Computed values

At the rev-vdW-DF2 level, InB7N8 in Cmm2 shows a cell volume per atom of 9.8 Å^3/atom.
According to PET-OMat-S (machine-learned potential), CsCl-type HgMn (uniaxial strain ε = -1% along [001]) has a cell volume per atom of 18.5 Å^3/atom. In the lab, unstrained HgMn (Pm-3m) shows a volume of 18.21 Å³/atom (diffraction).
At the rev-vdW-DF2 level, eta-Cu₂In in P6₃/mmc, hexagonal shows a cell volume per atom of 15.2 Å^3/atom.
According to SevenNet-0 (machine-learned potential), Pb₃HfNb₂O₉ in Cmmm, orthorhombic (+2.4% biaxial strain parallel to (001)) has a cell volume per atom of 14.5 Å^3/atom.
At the PBE level, BaSrMg4Bi4 in P-3m1 (-1.2% uniaxial strain along [1-100]) shows a cell volume per atom of 33.6 Å^3/atom.
According to PBE, cubic strontium stannate in Pm3̄m, cubic has a cell volume per atom of 13.8 Å^3/atom. Measurements on SrSnO3 (Pnma) find a volume of 13.07 Å³/atom (diffraction).
According to RPBE, cubic barium chloride has a cell volume per atom of 35.4 Å^3/atom. When it is measured, the volume is 32.95 Å³/atom (diffraction).
At the MACE-MPA-0 (machine-learned potential) level, Si₆CGe₅ in P3m1, trigonal shows a cell volume per atom of 19.9 Å^3/atom.
At the PET-MAD-S 1.6 (machine-learned potential) level, KAgGeF₆ in F4̄3m, cubic shows a cell volume per atom of 16.5 Å^3/atom.
At the revPBE level, wurtzite SiGe in P63mc shows a cell volume per atom of 22.4 Å^3/atom.
According to PBEsol, Ga3AlAsSb3 in R3m (+1.5% biaxial strain in the (0001) plane) has a cell volume per atom of 27.7 Å^3/atom.
According to LDA, RuNiCuAl₃ in Amm2, orthorhombic has a cell volume per atom of 12.3 Å^3/atom.